At the HSE06 hybrid DFT level, LaAgIn₂ (R3m) (remark: without LO-TO splitting) shows a highest-frequency Γ mode without LO–TO splitting of 136 cm^-1.
At the r2SCAN meta-GGA level, CoIrF₆ (R3̄) (at 3 GPa) (remark: without LO-TO splitting) shows a highest-frequency Γ mode without LO–TO splitting of 562 cm^-1.
According to PET-MAD-S 1.6+D3(BJ) (machine-learned potential), BeHgS2 (I-42d) (remark: without LO-TO splitting) has a highest-frequency Γ mode without LO–TO splitting of 555 cm^-1.
At the DFT (PBEsol) level, KZnSb (P4/nmm) (remark: without LO-TO splitting) shows a highest-frequency Γ mode without LO–TO splitting of 176 cm^-1.
At the PET-OMAD-S (machine-learned potential) level, SrGaP (P3m1) (remark: without LO-TO splitting) shows a highest-frequency Γ mode without LO–TO splitting of 253 cm^-1.
According to r2SCAN meta-GGA, NiRhF₆ (R3̄) (+2.4% biaxial strain in (0001), no Poisson relaxation) (remark: without LO-TO splitting) has a highest-frequency Γ mode without LO–TO splitting of 562 cm^-1.
At the PET-OMAD-S (machine-learned potential) level, Ca₂AuN (R3m) (remark: without LO-TO splitting) shows a highest-frequency Γ mode without LO–TO splitting of 401 cm^-1.
At the HSE06 hybrid DFT level, BaMgPd₂Cd₂ (P3̄m1) (remark: without LO-TO splitting) shows a highest-frequency Γ mode without LO–TO splitting of 191 cm^-1.
At the SOGGA level, YScInGa (F4̄3m) (remark: without LO-TO splitting) shows a highest-frequency Γ mode without LO–TO splitting of 188 cm^-1.
According to HSE06 hybrid DFT, Li8SF6 (R-3) (remark: without LO-TO splitting) has a highest-frequency Γ mode without LO–TO splitting of 586 cm^-1.
According to HSE06 hybrid DFT, Cu₂ZnSiS₂Te₂ (C2) (remark: without LO-TO splitting) has a highest-frequency Γ mode without LO–TO splitting of 480 cm^-1.
At the DFT (PBEsol) level, brownmillerite Sr2In2O5 (Ima2) (+1% uniaxial strain along [001]) (remark: without LO-TO splitting) shows a highest-frequency Γ mode without LO–TO splitting of 655 cm^-1.
According to PET-MAD-S 1.6 (machine-learned potential), Al₄Sb₃As (R3̄m) (at 6 GPa) (remark: without LO-TO splitting) has a highest-frequency Γ mode without LO–TO splitting of 301 cm^-1.
According to SevenNet-0 (machine-learned potential), Ba₃InO (Pm3̄m) (remark: without LO-TO splitting) has a highest-frequency Γ mode without LO–TO splitting of 179 cm^-1.
At the DFT (PBEsol) level, SiS2 (Pna21) (+1.5% biaxial strain in the (001) plane, other dimensions held) (remark: without LO-TO splitting) shows a highest-frequency Γ mode without LO–TO splitting of 558 cm^-1. As measured, unstrained SiS2 (bulk chain structure of edge-sharing tetrahedra, Ibam) has a highest zone-centre phonon of 630 cm⁻¹ (Raman).
According to EAM (force field), Ta₈Al (I4/mmm) (biaxial ε∥ = -1%, (001) plane) (remark: without LO-TO splitting) has a highest-frequency Γ mode without LO–TO splitting of 244 cm^-1.